First-principles data

When ZrSi2O6 (C222) is calculated with GLLB-SC, the computed band gap is 8.83 eV.

We ran DFT-LDA on NiAl4 (C2/m) (at 15 GPa) and found that its volume is 12.7 Å³ per atom.

When GaSc₂N₃ (P3̄m1) (-2.25% (0001) biaxial strain) is calculated with GW (G₀W₀@PBE), the computed band gap is 1.78 eV.

We ran GGA-PBE on IrTiSr₂S₆ (I4/m) (P = 3 GPa) and found that its change in volume is -3.540 %.

When Mg2SiGeO6 (R3) is calculated with PET-OMat-S (machine-learned potential), the bulk modulus is 175 GPa.

When Be₃AlPBi₂ (P6̄m2) is calculated with GGA-PBEsol, the computed band gap is 0.00 eV.

We ran HSE06@PBE on InGa2AlO6 (R3) (-1.2% biaxial strain in the (0001) plane) and found that its computed smallest direct gap is 4.656 eV.

When Bi2Se (I41/amd) (+1% uniaxial strain along [001]) is calculated with GFN1-xTB (tight binding), the volume is 30.3 Å³ per atom.

We ran PET-OMat-S (machine-learned potential) on Al₄CuRh (P4/mmm) (P = 2.5 GPa) and found that its volume is 16.3 Å³ per atom.

We ran PBE+D4 on In₆PAs₅ (Pm) and found that its energy of formation is -0.18 eV per atom.

We ran DFT-LDA on W₃Ge₂Si₄ (Fmm2) and found that its density of states within about 0.2 eV of the Fermi level is 0.132 states/eV per atom.

We ran r²SCAN on InSc₂N₃ (P4/mmm) (uniaxial strain ∥ [001]: +1.5%) (remark: without LO-TO splitting) and found that its top optical phonon is 615 cm⁻¹.

When a free-standing 2D crystal of yttrium triiodide (YI₃) is calculated with PW91, the lowest optical phonon at the zone centre (negative if imaginary) is 29.82 cm⁻¹.

We ran GGA-PBEsol on cubic SrTiO3 (Pm-3m) (at 4 GPa) (remark: without LO-TO splitting) and found that its top optical phonon is 557 cm⁻¹. Experiment gives SrTiO3 (cubic perovskite, Pm-3m) at ambient pressure a highest zone-centre phonon of 544 cm⁻¹ (single crystal, 300 K, infrared ellipsometry).

We ran optB88-vdW on elemental cadmium (Cd) (R3̄m) and found that its density of states within about 0.2 eV of the Fermi level is 0.347 states/eV per atom, its mean Fermi velocity is 14.14 10⁵ m/s, its shear modulus (Hill average) is 8.88 GPa, its Young's modulus (Hill average) is 25.09 GPa, its elastic constant C11 is 50.12 GPa and its elastic constant C12 is 40.55 GPa. Experimentally, Cd (P63/mmc) has a shear modulus of 24.2 GPa and a Young's modulus of 49.9 GPa (isotropic).

We ran MACE-MPA-0 (machine-learned potential) on Co₃Fe₃Mn₂ (Pmm2) and found that its shear modulus (Hill average) is 64.76 GPa, its Young's modulus (Hill average) is 167.6 GPa, its Poisson's ratio (Hill average) is 0.294, its longitudinal speed of sound in a polycrystal is 5.076 km/s, its transverse speed of sound in a polycrystal is 2.743 km/s and its elastic Debye temperature is 410.4 K.

We ran GGA-PBE on H-LaBO3 (P21/m) (-1% uniaxial strain along [001]) (remark: without LO-TO splitting) and found that its top optical phonon is 1232 cm⁻¹.

We ran RPBE on B2 HfRu (Pm-3m) and found that its density of states within about 0.2 eV of the Fermi level is 0.234 states/eV per atom, its mean Fermi velocity is 6.601 10⁵ m/s, its shear modulus (Hill average) is 93.55 GPa, its Young's modulus (Hill average) is 240.4 GPa, its elastic constant C11 is 352.1 GPa and its elastic constant C12 is 103.7 GPa.

We ran rSCAN on Ni₂Pt₄Ge₂Si (Amm2) and found that its density of states within about 0.2 eV of the Fermi level is 0.222 states/eV per atom.

We ran PET-MAD-S 1.6+D3(BJ) (machine-learned potential) on Al₂GaIn₂P₅ (R3m) and found that its bulk modulus is 75 GPa.

We ran GGA-PBE on HgMgSeTe (R3m) and found that its shear modulus (Hill average) is 13.68 GPa, its Young's modulus (Hill average) is 36.59 GPa, its elastic constant C11 is 62.92 GPa, its elastic constant C12 is 29.98 GPa and its elastic constant C13 is 23.48 GPa.

We ran PET-MAD-S 1.6+D3(BJ) (machine-learned potential) on Ga₄TeSe₂S (R3m) and found that its shear modulus (Hill average) is 18.71 GPa, its Young's modulus (Hill average) is 46.66 GPa, its elastic constant C11 is 94.75 GPa, its elastic constant C12 is 24.04 GPa, its elastic constant C13 is 11.53 GPa and its elastic constant C33 is 32.78 GPa.

When Al₂In₃P₄Sb (Cm) is calculated with GGA-PBEsol (remark: without LO-TO splitting), the top optical phonon is 421 cm⁻¹.

We ran MACE-MPA-0 (machine-learned potential) on Ge2SnSiO8 (P1) (-1.5% biaxial strain in the (001) plane) and found that its volume is 17.6 Å³ per atom.

When Sn₃Zr₃N₈ (R3) is calculated with r²SCAN, the mean electron mass is 0.30 electron masses.

When a sheet of C (+2% uniaxial strain in its plane, at right angles to a shortest lattice vector) is calculated with GGA-PBE (remark: doubtful: the k-mesh, or the interpolation on it, may be too coarse), the energy relative to the unstrained cell is 9.999 meV/atom and the uniaxial stress, positive in tension is 6.317 N/m.

When a free-standing 2D crystal of calcium diiodide (CaI₂) (at the lattice parameters of PbI₂) is calculated with GGA-PBEsol, the electron affinity is 2.86 eV.

We ran GFN1-xTB (tight binding) on MoZrS₄ (P6̄m2) (uniaxial strain ∥ [112̄0]: -1.5%) and found that its computed smallest direct gap is 0.779 eV.

We ran GGA-PBEsol on GeSi₅C₆ (P3m1) (uniaxial strain ∥ [112̄0]: +3%) and found that its hole mass (harmonic mean over directions) is 0.578 m_e, its energy relative to the unstrained cell is 12.41 meV/atom and its uniaxial stress, positive in tension is 12.47 GPa.

When Ga₄YBN₆ (P3m1) is calculated with MACE-MPA-0 (machine-learned potential), the lowest optical phonon at the zone centre (negative if imaginary) is -81.97 cm⁻¹.

When monoclinic silver antimony disulfide (C2/c) (uniaxial strain ∥ [001]: -1.5%) is calculated with PBE0@PBE, the computed smallest direct gap is 3.009 eV. Experimentally, unstrained AgSbS2 (miargyrite, C2/c) has a band gap of 1.7 eV.

We ran MACE-MPA-0 (machine-learned potential) on NiCoFeMn (P2/m) and found that its bulk modulus is 147 GPa.